AlAs by PBE+D3 → calculated band gap 1.47 eV; vs observed: band gap = 2.15 eV (zincblende, 298 K)
Sc2AlN3 (Immm, orthorhombic) by PBE → calculated band gap 0.50 eV
MgZnO2 (R-3m, rhombohedral) by r2SCAN → calculated band gap 3.36 eV; vs observed: MgZnO2 (alloy, P63mc): band gap = 4.5 eV (film)
HfTe2 (P63mc, hexagonal) by vdW-DF-C09 → calculated band gap 0.00 eV
In2SeS (R3m, rhombohedral), isolated sheet, 2 ML by PBE0@PBE → calculated band gap 2.49 eV
W2Mo (I4/mmm), (001) surface, 18.9 Å film by PW91 → calculated band gap 0.00 eV
SnPN3 (Amm2, orthorhombic) by HSE06 → calculated band gap 2.66 eV
BeCdSSe (R3m), (11-20) surface, 5.8 Å film by PBE0@PBE → calculated band gap 3.90 eV
Zr2TiSnN4Cl4 (Fmm2, orthorhombic), isolated sheet, 3 ML by PBE+D3(BJ) → calculated band gap 1.32 eV
1T-VTe2 (P-3m1), sheet, 3 layers by PBE+D3(BJ) → calculated band gap 0.00 eV
L12 HfAl3 (Pm-3m, cubic), (1 1 1) facet, film 7.0 angstroms in thickness by r2SCAN → calculated band gap 0.00 eV; vs observed: bulk HfAl3 (I4/mmm): band gap = 0 eV (metallic, no gap)
Td-WSe2 (Pmn21), sheet, 1 layer by rev-vdW-DF2 → calculated band gap 0.00 eV; vs observed: WSe2 (2H, P63/mmc): optical gap = 1.54 eV (few layers, 2 layers, 300 K, photoluminescence)